Calculations on a 2D form of Hf3TaS3Se5 (in-plane ε_xx = ε_yy = +1%) with LDA yield a work function of 5.3 eV.
Calculations on tetragonal CsMn2P2 (No. 139) with r2SCAN (remark: doubtful: the run may have ended in a false, metastable or unconverged electronic or spin state) yield a net moment of 0.9 μB per atom.
Calculations on rhombohedral Sc3HfIr8 (No. 160) with PBE+rVV10L yield a density of states within about 0.4 eV of the Fermi level of 0.805 states/eV per atom.
With LDA, we obtain for monoclinic Ag3Cu3Sn2 (No. 6) (-0.75% axial strain in the [010] direction) a longest distance from Sn to its first shell of neighbours of 3.030 Å and a mean transverse strain of 0.327 %.
Calculations on rhombohedral AuVO2 (No. 166) (NM calculation) with r2SCAN (remark: doubtful: it includes the strain energy of another functional's geometry) yield an energy relative to the ferromagnetic start of 219.8 meV per V atom.
Calculations on tetragonal ZrGeSi2O8 (No. 82) (+1.5% (001) biaxial strain) with HSE06@PBE yield a computed smallest direct gap of 3.796 eV.
Calculations on tetragonal Sc3Si2N3O4 (No. 119) (external pressure of 10 GPa) with PBE0 yield a computed smallest direct gap of 4.327 eV.
Calculations on hexagonal Cd2Bi (No. 191) (at the lattice parameters of In2Bi) with PBE (remark: doubtful) yield a density of states within about 0.2 eV of the Fermi level of 0.582 states/eV per atom.
With r2SCAN, we obtain for trigonal GeSiO4 (No. 150) a mean electron mass of 0.57 electron masses.
Calculations on tetragonal SiO2 (No. 82) with PBE yield a volume of 17 Å³ per atom. When SiO2 (P3221) is measured, the volume is 12.56 Å³/atom (diffraction).
With PET-MAD-S 1.6 (machine-learned potential), we obtain for tetragonal InAl2N3 (No. 119) a lowest optical phonon at the zone centre (negative if imaginary) of 164.9 cm⁻¹.
Calculations on monoclinic CuS (No. 15) with PBEsol yield an energy of formation of -0.2 eV per atom. Measurements on CuS (P63/mmc) find a formation enthalpy of -53.1 kJ/mol (298 K).